compound	space group	system	functional	result	experiment
TiCoNiGa	I-4m2	pressurized to 4 GPa	HSE06	atomic volume 12 Å3/atom	-
Ag3ScCl6	R-3	-	MACE-MPA-0 (machine-learned potential)	elastic modulus C44 6.68 GPa; highest phonon frequency at q = 0 for the cell used in the calculation 268.7 1/cm; Poisson's ratio (Voigt–Reuss–Hill average) 0.390; longitudinal wave speed cL in a polycrystal 3.438 km s⁻¹; transverse elastic wave velocity in the polycrystal 1.462 km s⁻¹; Debye temperature ΘD from the average sound velocity 168.7 K	-
NaLiCd2I6	Cm	-	r2SCAN	density 4.380 g/cm³; mean nearest-neighbour (NN) spacing 2.841 angstrom; lattice constant a 19.60 angstrom; lattice parameter b 4.534 angstrom; c-axis length 8.879 angstrom; ∠(a, c) of the conventional cell 102.4 degrees	-
Cu3AsSe3S	R3m	pressurized to 1 GPa	revTPSS	density of states N(E) averaged over approximately EF ± 0.2 eV 0.369 states/eV per atom	-
MoV2	I41/amd	-	MS-PBEl	atomic volume 14 Å3/atom	-
RbNbO3	P4mm	lattice fixed to that of KNbO3	LDA	computed electronic band gap 1.5 eV	-
In4NP3	P3m1	-	r2SCAN+rVV10	atomic volume 23 Å3/atom	-
BC8 Si	-	-	MS1	atomic volume 18 Å3/atom	volume = 18.26 Å³/atom (diffraction)